First-principles data

BeZn4S4Te (R3m), -2.4% uniaxial strain along [11-20]
functional: PET-MAD-S 1.6 (machine-learned potential)
V/N: 20.0 Å³ per atom

VMn3Sn2C2 (P3m1, trigonal)
functional: DFT (PBEsol)
V/N: 12.5 Å³ per atom

RbCdSbF6 (P312, trigonal)
functional: DFT (PBEsol)
V/N: 20.2 Å³ per atom

Pb3Bi2Te6 (R-3m, rhombohedral)
functional: r2SCAN+rVV10
V/N: 34.5 Å³ per atom

C16 Zr2Ni (I4/mcm), +2.25% uniaxial strain along [110]
functional: PET-OMat-S (machine-learned potential)
V/N: 18.5 Å³ per atom
experiment: unstrained Zr2Ni (I4/mcm): volume = 18.32 Å³/atom (diffraction)

Ba2OS (R-3m)
functional: optB88-vdW
V/N: 26.6 Å³ per atom

BaSr3Sn2S8 (C2, monoclinic)
functional: r2SCAN meta-GGA
V/N: 28.6 Å³ per atom

SnGe4Si (Imm2, orthorhombic), under an applied pressure of 3 GPa
functional: HSE06 hybrid DFT
V/N: 23.3 Å³ per atom

Ta2Nb4MoW5 (I4/mmm, tetragonal)
functional: PET-OMAD-S (machine-learned potential)
V/N: 16.5 Å³ per atom

InAl3Sb4 (P-43m, cubic), under an applied pressure of 2 GPa
functional: DFT (PBEsol)
V/N: 29.5 Å³ per atom

Si9C (R3m, rhombohedral)
functional: GFN1-xTB (tight binding)
V/N: 19.8 Å³ per atom

BeO2 (Pa-3), +1% biaxial strain in the (001) plane
functional: r2SCAN+D3(BJ)-ATM
V/N: 6.5 Å³ per atom

Y2H2SeS3 (Pm, monoclinic), -0.75% uniaxial deformation along [010]
functional: r2SCAN+D3(BJ)
V/N: 21.8 Å³ per atom

MgZn2Hg2Te5 (Imm2, orthorhombic)
functional: DFT (PBEsol)
V/N: 31.5 Å³ per atom

NbGa (Cmcm, orthorhombic)
functional: MACE-MPA-0 (machine-learned potential)
V/N: 16.3 Å³ per atom

YAuGe (P63mc, hexagonal)
functional: r2SCAN meta-GGA
V/N: 20.9 Å³ per atom
experiment: volume = 20.52 Å³/atom (diffraction)

LiCdAlTe3 (Cm, monoclinic)
functional: MACE-MPA-0 (machine-learned potential)
V/N: 32.4 Å³ per atom

C49-TiSi2
functional: DFT (PBEsol)
V/N: 13.9 Å³ per atom
experiment: TiSi2 (Fddd): volume = 14.14 Å³/atom (diffraction)

Sc2Ag3 (I4/mmm, tetragonal)
functional: r2SCAN+D3(BJ)-ATM+SOC
V/N: 18.9 Å³ per atom

Ti5Pd (Cmmm, orthorhombic), +1% uniaxial deformation along [100]
functional: DFT (PBEsol)
V/N: 16.0 Å³ per atom

MgZn2Te3 (Cmc21)
functional: MACE-MPA-0 (machine-learned potential)
V/N: 31.5 Å³ per atom

Ca3GaO (Pm-3m), -0.8% biaxial strain in the (001) plane
functional: MACE-MPA-0 (machine-learned potential)
V/N: 22.1 Å³ per atom

LaY2InN (P4/mmm)
functional: DFT-LDA
V/N: 22.5 Å³ per atom

SrMgPdGe2 (F222)
functional: DFT (PBEsol)
V/N: 20.3 Å³ per atom

In2Al2N3As (Cm, monoclinic)
functional: DFT-LDA
V/N: 15.2 Å³ per atom

CaSc2O4 (Fd-3m, cubic)
functional: rigid-ion Morse (force field)
V/N: 13.5 Å³ per atom
experiment: CaSc2O4 (Pnma): volume = 11.80 Å³/atom (diffraction)

Cd2Zn3Se5 (I-4m2, tetragonal)
functional: r2SCAN+rVV10
V/N: 24.7 Å³ per atom

ScGe2InSeS4 (Cm)
functional: DFT-LDA
V/N: 20.8 Å³ per atom

Cs2Al2As2S (C2/m, monoclinic), under an applied pressure of 8 GPa
functional: DFT-LDA
V/N: 23.5 Å³ per atom

ZnCd2Te3 (Cmc21, orthorhombic)
functional: r2SCAN meta-GGA
V/N: 32.9 Å³ per atom

Si2GeSn (P-4m2, tetragonal)
functional: r2SCAN+rVV10
V/N: 24.1 Å³ per atom

RhAg4 (I4/m, tetragonal)
functional: MS0
V/N: 16.2 Å³ per atom